DFT results

| Crystal | Symmetry | Case | experimental value | Theory | Remark | Result |
|---|---|---|---|---|---|---|
| Ti3NbAl2 | P-3m1 | - | - | r2SCAN meta-GGA | - | B$_{0}$ 130 GPa |
| La$_{3}$Rh$_{4}$P$_{4}$ | #71 | (114) slab | - | r2SCAN meta-GGA | - | workfunction 3.4 eV |
| ThGeO$_{4}$ | #141 | temperature: 300 | - | HSE06 hybrid DFT | - | κ$_{L}$ along c at 300 K (HSE06, phonon BTE) 12.67 W/mK |
| TlPt$_{2}$Se$_{3}$ | #164 | temperature: 900, bands: hse06, carriers: holes, doping: 19 | - | strained cells' levels (r²SCAN, without spin-orbit coupling) | - | deformation potential E$_{def}$ of the valence band 3.6 eV |
| HoSe$_{2}$ | #129 | - | - | r²SCAN+rVV10 | - | shear modulus 43 GPa; Young's modulus 110 GPa |
| SrMg$_{4}$Pd | #51 | - | - | r2SCAN meta-GGA | - | net spin moment 0.0 μ_B/atom |
| BeAl$_{2}$SiN$_{4}$ | #121 | - | - | DD-RSH-CAM | - | calculated E$_{g}$ 5.7 eV |
| BaTe$_{3}$ | #113 | (100) slab | - | r2SCAN meta-GGA | - | ionization energy 5.3 eV |
| Na$_{2}$Zn$_{2}$Si$_{2}$O$_{7}$ | #40 | - | - | TASK | - | calculated energy difference ΔE$_{g}$ between the smallest direct and fundamental band gaps in TASK 0.32 eV |
| VS2Br2 | P-1 | - | - | HSE06 hybrid DFT | - | calculated E$_{g}$ 2.5 eV |
| NdHfSbO$_{6}$ | #149 | (0001) slab | - | r2SCAN meta-GGA | - | surface energy σ 1.2 J m-2 |
| Y3ZrPd12 | P4/mmm | (001) surface | - | r2SCAN meta-GGA | - | surface energy σ 1.6 J m-2 |
| 1T-SiTe$_{2}$ | #164 | - | - | optB86b-vdW | - | E$_{form}$ 0.1 eV per atom |
| LuGaO3 | P63cm | - | - | HSE06 hybrid DFT | - | calculated E$_{g}$ 4.6 eV |
| AgCuSnTe3 | Cc | - | - | r²SCAN+rVV10 | - | calculated E$_{g}$ 0.0 eV |
| orthorhombic Sr$_{2}$Si | - | - | formation enthalpy = -0.4115 eV/atom (powder, 298 K, Knudsen effusion mass spectrometry and weight loss) | r²SCAN+rVV10 | - | E$_{form}$ -0.5 eV per atom |
| CsPt2Se3 | R-3m | - | - | r2SCAN meta-GGA | - | lattice contribution to the thermal conductivity along a at 300 K (Boltzmann transport, r2SCAN functional) 3.03 W/mK; κ$_{lat}$,b (300 K, BTE, r2SCAN) 3.03 W/mK; c-axis lattice thermal conductivity at 300 K from the Boltzmann transport equation with r2SCAN 0.44 W/mK; phonon mean free path at which the normalized cumulative κ$_{L}$ reaches 0.5 (BTE with r2SCAN, T = 300 K) 14.4 nm; r2SCAN-BTE orientationally averaged lattice thermal conductivity at 300 K in the isotopically pure limit 2.24 W/mK; four-phonon scattering fraction for heat-carrying modes at 300 K from the Boltzmann transport equation with r2SCAN 10.8 % |
| Sc$_{3}$P$_{2}$ | #62 | - | - | r²SCAN+rVV10 | - | shear modulus 65 GPa; Young's modulus 162 GPa |
| BaAgIn2Sn | I4mm | - | - | r²SCAN, for the best-conducting or the mean polarisation | above a zero of ε1 at 1.11 eV that is too damped to count | energy of the first plasmon for the polarisation of highest conductivity or averaged over polarisations 10.80 eV |
| Tl$_{2}$Cu$_{2}$ZrTe$_{4}$ | #12 | (40-3) slab | - | r2SCAN meta-GGA | - | workfunction 4.5 eV |
| CuPt-ordered Ga$_{0.5}$Al$_{0.5}$As | #160 | - | - | HSE06 hybrid DFT | - | largest principal value of the lattice thermal conductivity tensor at 300 K (HSE06, phonon BTE) 46.44 W/mK; increase in lattice thermal conductivity on isotopic purification at 300 K (HSE06) 1.88 % |
| wolframite-type MgWO4 | P2/c | - | - | Boltzmann equation in the hybrid HSE06 | - | off-diagonal share of the lattice thermal conductivity at 300 K in an HSE06 BTE calculation 5.48 %; ratio of largest to smallest principal lattice thermal conductivity at 300 K from the phonon Boltzmann equation at the HSE06 level 2.01; smallest principal value of the lattice thermal conductivity tensor at 300 K (HSE06) 4.48 W/mK; phonon ⟨Γ/ω⟩ at 300 K (HSE06, BTE) 1.75 %; average κ$_{L}$ at 300 K (HSE06, BTE) 6.49 W/mK |
| Ni$_{3}$Sn | #59 | - | - | isotropic Eliashberg theory in r²SCAN | - | isotropic Eliashberg T$_{c}$ (r2SCAN) 0.0 K |
| MgZnO2 | Pmc21 | - | - | HSE06 hybrid DFT | - | average volume per atom 12 Å³ per atom |
| MgCd$_{2}$ZnTe$_{4}$ | #82 | - | - | AMSET without the carriers' screening of phonons (r²SCAN's bands fitted to HSE06's, with spin-orbit coupling) | - | μ$_{p}$ at 900 K from AMSET 13 cm²/Vs; AMSET power factor S²σ at optimal hole doping at 900 K 14.1 μW/(cm K²); Seebeck coefficient calculated with AMSET at 900 K and a hole concentration of 10¹⁹ cm⁻³ 444 uV/K; peak p-type ZT at 900 K with an assumed lattice thermal conductivity 0.78; μ$_{h}$ (AMSET, 900 K, second-best axis) 13 cm²/Vs; Fröhlich scattering rate for holes in the pristine material at 900 K 185.4 per ps |
| BiInTa$_{2}$O$_{8}$ | #13 | - | - | r²SCAN+rVV10 | - | E$_{form}$ -2.6 eV per atom |
| Ti$_{2}$V(PO$_{4}$)$_{3}$ | #167 | - | - | r²SCAN+U | the magnetic order is undecided | maximum atomic magnetic moment μ$_{max}$ 2.33 Bohr magnetons; magnetization 0.11 T; E(lowest non-FM order) − E(FM) -11 meV per magnetic atom |
| Fe3InSn2 | P6/mmm | (0001) surface | - | r2SCAN meta-GGA | - | surface energy σ 1.2 J m-2 |
| Ga4Cr2O9 | P-3c1 | - | - | HSE06 hybrid DFT | - | calculated smallest direct band-gap energy E$_{g}$,dir 5.05 eV; calculated E$_{g}$^SOC 4.91 eV |
| La$_{3}$N$_{2}$Se | #164 | - | - | Boltzmann equation in r²SCAN | without scattering by electrons; metallic, and in good metals electrons carry most of the heat; the lattice part leaves out scattering by electrons, so may be too high | highest-to-lowest directional ratio of lattice thermal conductivity κ$_{l}$ at 300 K obtained by solving the BTE with r2SCAN force constants 1.12; 300 K lattice thermal conductivity (LTC) in the lowest-κ direction from r2SCAN Boltzmann transport calculations 4.84 W/mK; average lattice thermal conductivity at 300 K (r2SCAN) 5.03 W/mK |
| SnVO4 | C2/m | - | - | HSE06 hybrid DFT | - | calculated E$_{g}$ 2.2 eV |
| Al$_{2}$VO$_{5}$ | #63 | double counting: following, bands: r2scan, kelvin: 600, wavelength: 633 | - | r²SCAN+DMFT at 600 K with a U on the anions | - | 633 nm optical reflectivity within DMFT 8 %; DMFT-calculated linear absorption coefficient for 633 nm light 0.8 per μm; threshold energy hν for an absorption coefficient of 5 per μm (insulator, DMFT) 4.2 eV; DMFT solar absorptance of an insulating film 200 nm thick 14 % |